{"compound": "cubic caesium nickel fluoride (CsNiF3)", "space_group": "Pm-3m", "method": "r2SCAN", "remark": "not the ground state", "hole mass (harmonic mean over directions) [m_e]": 3.691, "largest spin moment on one atom [μB]": 1.799, "lab value": "CsNiF3 (P63/mmc): ordered moment 2.26 μB (for Ni, neutron diffraction)"}
{"compound": "CsGeBiI6", "space_group": "P-31c", "method": "r2SCAN", "energy of formation [eV per atom]": -0.88}